Compound	Symmetry	System	Method	Computed E_g [eV]	experiment
half-Heusler HfRuSb	-	-	HSE06	0.00	-
Mg3Y3Au2Cu intermetallic	P-62m	-	SCAN+rVV10	0.00	-
Mn5ZnGa2 intermetallic	I4/mmm	-	HSE12	0.00	-
SrAu2SiSe4	I222	(100) surface plane, 9.8 Å film	r²SCAN+D4	1.85	-
magnesium vanadium oxide MgVO3	Cmcm	(110) surface plane, 9.3 Å film	LDA	0.30	-
lithium tantalum ruthenium silicide LiTaRuSi	F-43m	-	HSE06	1.14	-
Mg3CdCu6Ga2 intermetallic	P3m1	-	r2SCAN	0.00	-
H2Cd2O3	P-3m1	two-dimensional (2D) nanosheet, 1 layer	r2SCAN	1.54	-
Ca6Pt5Au intermetallic	Immm	(001) surface plane, 22.0 Å film	HSE06	0.00	-
Fr2As3	Fmmm	-	HSE06	0.96	-
barium calcium indium antimonide Ba2CaIn2Sb4	C2/m	(010) surface plane, 10.2 Å film	HSE06	0.00	-
CaLaPt4In2	P-6m2	(11-20) surface, 6.9 Å film	PBEsol	0.00	-
Ca2Mg2SiGe	Imma	-	HSE06	0.50	-
Mg5Ni intermetallic	P4/mmm	(110) surface plane, 6.6 Å film	r²SCAN+rVV10	0.00	-
TiSe2	R-3m	sheet, 3 layers	HSE06+D3(BJ)	0.00	TiSe2 (normal phase, 3 trilayers, P-3m1): band gap 0.04 eV (few layers, film, 3 layers, 300 K, ARPES lineshape fitting)
AgBS2	P21	(001) surface, 14.2 Å film	mTASK	1.94	-